{"compound": "arsenopyrite-type FeAsTe", "system": "(100) surface, 11.2 Å film", "method": "DFT-PBEsol", "remark": "doubtful: the gap is so narrow that the bands may be crossed or inverted", "calculated smallest direct gap [eV]": 0.143}
{"compound": "ordered Sc0.5In0.5N", "space_group": "R3m, #160", "system": "C_N defect (site 2 of 8), 1 in 24", "method": "MACE-MPA-0 (machine-learned potential)", "substitution energy [eV]": 3.01}
{"compound": "NiZrSi", "space_group": "Pnma, #62", "system": "P_i (q = 0) defect, 24-atom cell", "method": "DFT-PBEsol", "electronic DOS in a window of about ±0.4 eV centered on the Fermi energy [states/eV per atom]": 0.490}
{"compound": "BaPt2AsSb", "space_group": "P21/m", "system": "(010) surface, 9.3 Å film", "method": "DFT-r2SCAN", "remark": "doubtful: the cells may differ in a second way, such as a distortion that only some of them made, so their differences needn't come from the stated change", "E_surf [J/m2]": 0.68}
{"compound": "NiMoP", "space_group": "P-62m, #189", "observed": "volume 12.24 Å³/atom (diffraction)", "method": "DFT-HSE06", "V/N [Å^3/atom]": 12.0}
{"compound": "Al3Pt12Nb", "space_group": "P4/mmm, #123", "system": "V_Al (q = 0) defect (site 2 of 2), 32-atom cell", "method": "DFT-HSE06", "electronic DOS in a window of about ±0.4 eV centered on the Fermi energy [states/eV per atom]": 0.458}
{"compound": "In6N3PAs2", "space_group": "P31m", "method": "DFT-r2SCAN", "V/N [Å^3/atom]": 21.1}
{"compound": "Ir8V", "system": "(110)-oriented slab, about 11 Å thick ({100} on the underlying cubic axes), with Cu for the outermost Ir", "method": "DFT-r2SCAN", "work function Φ [eV]": 4.21}
{"compound": "FeNaFr2Cl6", "space_group": "Fm-3m, #225", "system": "Ti_Fe defect, 1 in 4", "method": "DFT-r2SCAN", "remark": "doubtful: the moment doesn't fit the electron count, so bands are partly filled on this k-mesh", "total spin moment m_s of the cell [Bohr magnetons]": 14.51, "largest atomic spin magnetic moment [Bohr magnetons]": 3.994}
{"compound": "Ni5Fe3", "space_group": "Cmmm, #65", "method": "DFT-PBEsol", "electronic DOS in a window of about ±0.4 eV centered on the Fermi energy [states/eV per atom]": 0.862, "near-E_F spin polarization [%]": -49.53, "largest atomic spin magnetic moment [Bohr magnetons]": 2.749}
{"compound": "Sn4Pt3", "space_group": "C2/m, #12", "method": "HISS", "electronic DOS in a window of about ±0.2 eV centered on the Fermi energy [states/eV per atom]": 0.240}
{"compound": "AlFeLi2O4", "space_group": "Pmn21, #31", "system": "N_O defect (site 2 of 3), 1 in 16", "method": "SCAN", "total spin moment m_s of the cell [Bohr magnetons]": 19, "largest atomic spin magnetic moment [Bohr magnetons]": 4.036}